DFT results

crystal & symmetry & system & functional & volume per atom [Å³/atom] & measured \\
\hline
ordered In0.5Ga0.5P0.75As0.25 & R3m & - & DFT-r2SCAN & 23.6 & - \\
ScInGa2O6 & P3m1 & - & SevenNet-0 (machine-learned potential) & 12.0 & - \\
Na4Fe3ZnAs4 & Pmm2 & - & PET-OMat-S (machine-learned potential) & 18.9 & - \\
Ba3SrNb2O9 & P-3m1 & - & DFT-r2SCAN & 15.9 & Ba3SrNb2O9 (P63/mmc): volume 16.33 Å³/atom (diffraction) \\
K3BaSe2I & P4/mmm & - & DFT-PBEsol & 41.7 & - \\
TaNb2N3 & P-6m2 & +0.75% biaxial strain in the (0001) plane & PET-OMat-S (machine-learned potential) & 11.2 & - \\
L21 CrFe2Si & - & - & DFT-PBEsol & 10.5 & - \\
Co4NiSi10 & R-3m & under biaxial strain of +0.8% in the (10-10) plane & DFT-r2SCAN & 12.7 & - \\